Calculations on B19 TiAu (Pmma) (+1.5% biaxial strain in the (001) plane) with PBEsol+DMFT yield a calculated band gap of 0.00 eV.
With HSE06, we obtain for CuAgHgSnSe<sub>2</sub>Te<sub>2</sub> (C2) a volume of 29.3 Å³/atom.
With HISS, we obtain for HgZnTe<sub>2</sub> (I-42d) (under 4.5 GPa) a calculated band gap of 1.68 eV.
Calculations on Cs3H2F (Fmmm) with r2SCAN yield a volume of 30.0 Å³/atom.
Calculations on rock-salt indium monophosphide (Fm-3m) (-1.5% [111] uniaxial strain) with PET-OMat-S (machine-learned potential) (remark: without LO-TO splitting) yield a highest zone-center phonon frequency of 138 cm-1. In the lab, unstrained InP (zinc blende, F-43m) shows a highest zone-centre phonon of 302 cm⁻¹ (confocal micro-Raman).
With MN12-SX, we obtain for MgGa<sub>3</sub> (Pm-3m) a density of states within about 0.2 eV of the Fermi level of 0.303 states/eV per atom and a mean Fermi velocity of 13.92 10⁵ m/s.
Calculations on cubic boron nitride ((111) in-plane biaxial strain of +0.5%) with LDA yield an energy relative to the unstrained cell of 0.980 meV/atom and a mean in-plane stress, positive in tension of 5.409 GPa.
With SCAN+rVV10, we obtain for AgLaTe<sub>2</sub> (R-3m) a calculated smallest direct gap of 1.888 eV.
Calculations on CaSe<sub>2</sub> (C2/m) with PBEsol yield a mean distance from the Ca site to its 6 nearest neighbours of 2.937 Å.
Calculations on NaLiZnGeSe4 (Pc) with HSE06 yield a formation energy of -0.85 eV/atom.
With PET-OMat-S (machine-learned potential), we obtain for LiIn<sub>5</sub> (P4/mmm) a lowest optical phonon at the zone centre (negative if imaginary) of 14.07 cm⁻¹.
Calculations on MoPt<sub>4</sub> (I4/m) ((001) in-plane biaxial strain of +1%) with MEAM (force field) (remark: without LO-TO splitting) yield a highest zone-center phonon frequency of 179 cm-1.
Calculations on CdHg<sub>5</sub>S<sub>2</sub>Se<sub>4</sub> (P1) ((001) in-plane biaxial strain of -0.5%) with r2SCAN yield a longest distance from Se to its first shell of neighbours of 2.677 Å and a strain normal to the (001) plane of 0.537 %.
With HSE06, we obtain for TiW<sub>3</sub>CN<sub>3</sub> (P-6m2) a density of states within about 0.2 eV of the Fermi level of 0.200 states/eV per atom.
Calculations on Pb<sub>2</sub>SnCdSe<sub>4</sub> (Pm) with PBEsol (remark: without LO-TO splitting) yield a highest zone-center phonon frequency of 186 cm-1.
With r2SCAN, we obtain for LaYSe3 (Pnma) a formation energy of -2.27 eV/atom.
With r2SCAN, we obtain for BaLaPd<sub>2</sub>P<sub>2</sub> (P-3m1) a formation energy of -1.29 eV/atom.
With PBEsol, we obtain for Li<sub>2</sub>HfBr<sub>6</sub> (R-3) an elastic constant C33 of 7.67 GPa, an elastic constant C44 of 1.91 GPa, a highest zone-centre vibration of the computed cell of 282.4 cm⁻¹ and a Poisson's ratio (Hill average) of 0.240.
With r2SCAN, we obtain for Na3In3Se2S4 (C2/m) a mean distance from Se to its 6 nearest neighbours of 2.860 Å and a mean distance from S to its 6 nearest neighbours of 2.799 Å.
With PBEsol, we obtain for YGaAl2N4 (Pmm2) (on the lattice of ScGaAl2N4) a lowest optical phonon at the zone centre (negative if imaginary) of 117.7 cm⁻¹, a mean electronic relative permittivity of 5.890 and a long-wavelength refractive index (mean over directions) of 2.427.
With LDA, we obtain for Ti<sub>6</sub>As (P-31m) (remark: doubtful: it includes the strain energy of another functional's geometry) a formation energy of -0.05 eV/atom.
With rVV10, we obtain for GaAl<sub>3</sub>N<sub>3</sub>Bi (P3m1) a volume of 15.4 Å³/atom.
With PET-OMat-S (machine-learned potential), we obtain for LaAgAu<sub>2</sub> (I4/mmm) a formation energy of -0.60 eV/atom.
With PET-OMAD-S (machine-learned potential), we obtain for Hf<sub>5</sub>Zn (P-62m) a lowest optical phonon at the zone centre (negative if imaginary) of 77.72 cm⁻¹.